Calculations on Mn2NiGe (P4/mmm) with DFT (LDA) yield a magnetization M of 1.38 μB/atom.
Calculations on TaRh2Ga (I4/mmm) with DFT-HSE06 yield an elastic constant C33 of 416.4 GPa, an elastic constant C44 of 98.32 GPa, a Voigt-Reuss-Hill Poisson ratio ν_VRH of 0.322, a polycrystalline longitudinal elastic wave velocity vl of 5.428 km/s, a transverse elastic wave velocity in the polycrystal of 2.784 km/s and a Debye temperature from elastic constants of 380.1 K.
With DFT-r2SCAN, we obtain for Ta3PtN (Pm-3m) an atomic volume of 14.8 Å³ per atom.
With PET-OMAD-S+D3(BJ) (machine-learned potential), we obtain for SnSi5N8 (Pm) an atomic volume of 11.1 Å³ per atom.
With DFT-PBEsol, we obtain for BaCd2Pb3S6 (C2/m) (remark: without LO-TO splitting) a highest Γ-point phonon frequency of 267 cm-1.
Calculations on IrCu (Pm-3m) with DFT-PBEsol (remark: without LO-TO splitting) yield a highest Γ-point phonon frequency of 252 cm-1.
Calculations on BaRhAu2 (R-3m) with DFT-PBEsol yield a resistivity ρ at 300 K of 28.4 micro-ohm cm.
With N12, we obtain for Rh2PtIn (P4/mmm) (remark: without LO-TO splitting) a highest Γ-point phonon frequency of 213 cm-1.
Calculations on TiMoCo2 (Cmmm) with DFT-PBEsol yield a Voigt-Reuss-Hill Poisson ratio ν_VRH of 0.368, a polycrystalline longitudinal elastic wave velocity vl of 6.136 km/s, a transverse elastic wave velocity in the polycrystal of 2.808 km/s and a Debye temperature from elastic constants of 405.8 K.
With DFT-r2SCAN, we obtain for KRbAuBr3I (Pm) (remark: without LO-TO splitting) a highest Γ-point phonon frequency of 176 cm-1.
With DFT-HSE06, we obtain for LiSn2I5 (C2) a CBM effective mass of 0.23 mₑ.
Calculations on Zr2Ge (I4/mcm) with HISS+SOC yield an incompressibility of 137 GPa.
With DFT-PBEsol, we obtain for Ba2AgAu4As3 (P-4m2) a calculated band gap of 0.00 eV.
Calculations on FePt2In (P4/mmm) with DFT-PBEsol (remark: not the ground state) yield a magnetization M of 0.83 μB/atom.
Calculations on TiAlO3 (R-3) with DFT-HSE06 (remark: doubtful: the cells may be in different spin or electronic states, so their differences needn't come from the stated change) yield a highest spin moment of any atom of 0.859 μ_B.
With DFT (LDA), we obtain for β-zinc molybdate a calculated band gap of 2.12 eV. As measured, ZnMoO4 (P2/c) has an optical gap of 3.17 eV (at an unstated temperature, by optical absorption, on a powder of microcrystals).
With DFT-HSE06, we obtain for BaAuIn2Ge (I4mm) a calculated band gap of 0.00 eV.
Calculations on Hf2Nb3Pt (R-3m) with DFT-PBEsol yield a lowest zone-centre optic mode frequency (negative when imaginary) of 85.76 cm-1.
Calculations on ZrOSe (P4/nmm) (in the ZrOS lattice) with TASK yield a calculated minimum direct energy gap of 1.012 eV.
Calculations on Na2PbSnCl6 (R3) with DFT-PBEsol (remark: without LO-TO splitting) yield a highest Γ-point phonon frequency of 226 cm-1.
Calculations on MnIn (P6/mmm) with DFT-r2SCAN yield a ΔEf of -0.02 eV per atom.
With DFT-r2SCAN, we obtain for Al6P2AsSb3 (P3m1) (biaxial ε∥ = -1.5%, (11-20) plane) a total energy per atom referenced to zero strain of 5.050 meV atom⁻¹ and an average in-plane stress (σxx + σyy)/2 (tensile > 0) of -2.151 GPa.
With PET-OMAD-S (machine-learned potential), we obtain for marcasite-type iron diselenide a Voigt–Reuss–Hill shear modulus of 90.53 GPa, an E_Hill of 219.3 GPa, a Voigt-Reuss-Hill Poisson ratio ν_VRH of 0.211, a polycrystalline longitudinal elastic wave velocity vl of 5.763 km/s, a transverse elastic wave velocity in the polycrystal of 3.486 km/s and a Debye temperature from elastic constants of 456.4 K. Measurements on FeSe2 (Pnnm) find a Debye temperature of 366 K (calorimetric, near 0 K, from T^3 law).
With DFT-HSE06, we obtain for NiWO4 (nickel tungstate) (P2/c) (biaxial ε∥ = -2%, (001) plane) (remark: not the ground state) a magnetization M of 0.33 μB/atom.